{"compound": "hexagonal phosphoric anhydride", "method": "optB86b-vdW", "V/N [Å3/atom]": 14, "measured": "volume 14.59 Å³/atom (diffraction)"}
{"compound": "gadolinium sesquioxide", "space_group": "Ia-3", "method": "rev-vdW-DF2", "V/N [Å3/atom]": 16, "measured": "volume 15.70 Å³/atom (diffraction)"}
{"compound": "MoSi2-type Hf2Cu", "method": "r2SCAN+rVV10", "V/N [Å3/atom]": 18, "measured": "volume 18.64 Å³/atom (diffraction)"}
{"compound": "ytterbium", "space_group": "Fm-3m", "method": "vdW-DF-cx", "V/N [Å3/atom]": 33, "measured": "Yb (P63/mmc): volume 41.63 Å³/atom (diffraction)"}
{"compound": "C15 GdRh2", "method": "r2SCAN+rVV10", "V/N [Å3/atom]": 18}
{"compound": "half-Heusler ZrNiSn", "space_group": "F-43m", "method": "optB86b-vdW", "V/N [Å3/atom]": 19, "measured": "volume 19.04 Å³/atom (diffraction)"}
{"compound": "half-Heusler ErPdSb", "method": "rVV10", "V/N [Å3/atom]": 24}
{"compound": "alpha-anhydrous sodium tetraborate", "space_group": "P-1", "method": "PET-OMat (a learned potential that was trained on PBE), at its own relaxed structure and not DFT's", "V/N [Å3/atom]": 12, "measured": "volume 10.13 Å³/atom (diffraction)"}
{"compound": "delta-AuSn", "space_group": "P63/mmc", "method": "HSE06 hybrid DFT", "V/N [Å3/atom]": 23, "measured": "volume 22.35 Å³/atom (diffraction)"}
{"compound": "filled skutterudite LaOs4Sb12", "method": "vdW-DF3-opt2", "V/N [Å3/atom]": 24}
{"compound": "SrCrO4", "space_group": "P21/c", "method": "vdW-DF-cx", "V/N [Å3/atom]": 14, "measured": "volume 14.26 Å³/atom (diffraction)"}
{"compound": "C15 YIr2", "space_group": "Fd-3m", "method": "revPBE+D3", "V/N [Å3/atom]": 17, "measured": "volume 17.75 Å³/atom (diffraction)"}
{"compound": "Mg2Pb", "space_group": "Fm-3m", "method": "MACE-MPA-0 (a learned potential that was trained on PBE), at its own relaxed structure and not DFT's", "V/N [Å3/atom]": 28, "measured": "volume 26.62 Å³/atom (diffraction)"}
{"compound": "ytterbium dialuminide", "space_group": "Fd-3m", "method": "r2SCAN meta-GGA", "V/N [Å3/atom]": 20}
{"compound": "B2 ScIr", "space_group": "Pm-3m", "method": "LAK", "V/N [Å3/atom]": 17, "measured": "volume 16.48 Å³/atom (diffraction)"}
{"compound": "K3Ta2AsS11", "space_group": "Cc", "method": "vdW-DF2", "V/N [Å3/atom]": 27, "measured": "volume 24.22 Å³/atom (100 K, diffraction)"}